Computed values

| Compound | Symmetry | Case | expt. | Method | Calculated energy gap [eV] |
|---|---|---|---|---|---|
| SrCuIn$_{3}$ | I4mm | at the lattice parameters of LaCuIn$_{3}$ | - | HSE06 hybrid DFT | 0.00 |
| Ruddlesden-Popper Sr$_{2}$TiO$_{4}$ | - | - | band gap = 3.52 eV (powder, 295 K, diffuse reflectance) | HSE06 hybrid DFT | 3.51 |